Calculated properties

Zr2Sc2O7 (space group Fd-3m) by DFT-PBEsol => mean atomic volume 11.9 Å³ per atom
Cd5ZnMgTe7 (space group Cm), pressure: 3 GPa by DFT-PBEsol => mean atomic volume 31.1 Å³ per atom
Al6CuRu (space group Fm-3m) by DFT-r2SCAN => mean atomic volume 14.2 Å³ per atom
MoHfTiC3 (space group Imm2) by HSE12s => mean atomic volume 10.7 Å³ per atom
SnHgCu2Se2Te2 (space group Fmm2) by PET-OMAD-S (machine-learned potential) => mean atomic volume 26.8 Å³ per atom
Mo2WTa (space group Cmmm) by optPBE-vdW => mean atomic volume 16.5 Å³ per atom
ZrTi3Si4 (space group Cm), -2% uniaxial strain along [100] by DFT-PBEsol => mean atomic volume 15.1 Å³ per atom
Y2S3 (space group C2/m) by DFT (LDA) => mean atomic volume 23.9 Å³ per atom; vs experiment: Y2S3 (P21/m): volume 23.57 Å³/atom (293 K, diffraction)
AlAuPd2 (space group P4/mmm) by r²SCAN+SOC => mean atomic volume 15.1 Å³ per atom
BaZrAsPO8 (space group Cm), -0.8% biaxial strain in the (001) plane by DFT-PBEsol => mean atomic volume 15.2 Å³ per atom
BaSeSO6 (space group R3), (0001) biaxial strain, ε = +0.8% by PET-OMAD-S+D3(BJ) (machine-learned potential) => mean atomic volume 22.6 Å³ per atom
In3Zr5 (space group Cmmm) by DFT-HSE06 => mean atomic volume 22.2 Å³ per atom
Li2SrGeS2Se2 (space group C2), (001) biaxial strain, ε = +2% by MS0 => mean atomic volume 23.4 Å³ per atom
KSbF6 (space group R-3) by SevenNet-0 (machine-learned potential) => mean atomic volume 16.4 Å³ per atom
Cu2Pt2AsPS4 (space group Cm) by DFT-PBEsol => mean atomic volume 16.7 Å³ per atom
TiHfTe4 (space group P2/m), pressure: 6 GPa by r²SCAN+D3(BJ) => mean atomic volume 25.2 Å³ per atom